Computed values

Q: What does PBE+U give for K₂B₄MnO₉ (C2, No. 5)?
A: The formation energy is -2.52 eV per atom.

Q: What does PET-OMat-S (machine-learned potential) give for HfNiGe2Si2 (C2)?
A: The lowest optical phonon at the zone centre (negative if imaginary) is -32.03 cm⁻¹.

Task: estimate the r2SCAN result for ordered W₀.₆Mo₀.₄Si₂ (Fmmm, No. 69).
Answer: lattice constant a 4.540 Å, lattice constant b 7.810 Å, lattice constant c 22.69 Å, density 8.455 g/cm³, mean distance to the nearest neighbour 2.586 Å and shortest distance from Si to its first shell of neighbours 2.573 Å

Q: What does MACE-MPA-0 (machine-learned potential) give for Ga₂PN (P-4m2, No. 115)?
A: The bulk modulus is 80 GPa.

Task: estimate the SevenNet-l3i5 (machine-learned potential) result for Mg₁₄SiPb (Amm2, No. 38).
Answer: formation energy 0.03 eV per atom

Task: estimate the CHGNet 0.3.0 (machine-learned potential) result for Mg2Cd2ZnHgTe6 (C2) (-1% biaxial strain in the (100) plane).
Answer: energy relative to the unstrained cell 0.348 meV/atom and mean in-plane stress, positive in tension -0.155 GPa

Q: What does PBE give for Cu (Cmcm, No. 63)?
A: The density of states within about 0.2 eV of the Fermi level is 0.281 states/eV per atom, the mean Fermi velocity is 10.02 10⁵ m/s and the energy relative to the P63/mmc structure is 134.4 meV/atom.

Task: estimate the PBEsol result for TaZn₂ (Fd-3m, No. 227).
Answer: density 12.02 g/cm³, mean distance to the nearest neighbour 2.621 Å, lattice constant a 7.010 Å and mean distance from the Ta site to its 16 nearest neighbours 2.939 Å

Task: estimate the PBE result for Au (Fm-3m) (remark: doubtful).
Answer: mean distance to the nearest neighbour 2.938 Å and mean distance from the Au site to its 12 nearest neighbours 2.938 Å

Task: estimate the PBE result for cubic perovskite SrCoO₃ (-2.4% (001) biaxial strain, out-of-plane dimension fixed).
Answer: magnetic moment 0.51 μB per atom
In the lab, unstrained SrCoO3 (cubic perovskite, Pm-3m) shows a saturation moment per atom of 0.5 μB.

Q: What does HSE06@PBE give for In2AlP2As (P3m1) (at 2 GPa)?
A: The calculated smallest direct gap is 1.709 eV.

Q: What does LDA give for WO₂F₂ (Pmc2₁, No. 26) (+2% (100) biaxial strain, out-of-plane dimension fixed)?
A: The hole mass (harmonic mean over directions) is 1.716 m_e, the energy relative to the unstrained cell is 9.780 meV/atom and the mean in-plane stress, positive in tension is 3.870 GPa.

Q: What does SevenNet-l3i5 (machine-learned potential) give for ordered Hf₀.₅Zr₀.₅N (C2/m, No. 12) (C2/m ordering)?
A: The bulk modulus is 254 GPa.

Q: What does r2SCAN give for MgCd₂Hg₃Te₆ (P3m1, No. 156)?
A: The volume is 35.1 Å³ per atom.

Q: What does PBEsol give for a freestanding sheet of PbSeO₃?
A: The electron effective mass is 1.05 electron masses.

Task: estimate the MACE-MPA-0 (machine-learned potential) result for LiAgS₂ (Pnnm, No. 58).
Answer: volume 19.1 Å³ per atom

Q: What does PBE0 give for zinc-blende AlP (F-43m)?
A: The calculated band gap is 3.08 eV.
As measured, it has a band gap of 2.45 eV (300 K).

Q: What does PBEsol give for B1 ZrN?
A: The density of states within about 0.2 eV of the Fermi level is 0.328 states/eV per atom, the mean Fermi velocity is 10.31 10⁵ m/s, the shear modulus (Hill average) is 160.2 GPa, the Young's modulus (Hill average) is 401.2 GPa, the elastic constant C11 is 589.3 GPa and the elastic constant C12 is 110.5 GPa.
When it is measured, the shear modulus is 159 GPa (NaCl type), the Young's modulus is 510 GPa (fcc), the C11 is 471 GPa (rock salt) and the C12 is 88 GPa (295 K, neutron scattering).

Q: What does SevenNet-l3i5 (machine-learned potential) give for LaYTa₂O₈ (P2, No. 3) (+2.4% isotropic strain within the (001) plane)?
A: The volume is 13.8 Å³ per atom.

Task: estimate the PBE result for PbSi₅C₃Ge₃ (P3m1, No. 156) (remark: doubtful).
Answer: density of states within about 0.4 eV of the Fermi level 0.272 states/eV per atom

Task: estimate the PET-MAD-S 1.6+D3(BJ) (machine-learned potential) result for ordered In₀.₂₅Ga₀.₇₅Se (P3m1, No. 156).
Answer: elastic constant C44 9.40 GPa

Task: estimate the PBE result for cubic ZrOS.
Answer: electron effective mass 0.98 electron masses

Q: What does PBE give for K₂PdAs₂ (Cmcm, No. 63)?
A: The formation energy is -0.52 eV per atom.

Task: estimate the BLYP result for monoclinic BaBiO₃ (C2/m, No. 12) (+0.5% [010] uniaxial strain) (remark: doubtful: the gap is so narrow that the bands may be crossed or inverted).
Answer: calculated smallest direct gap 1.028 eV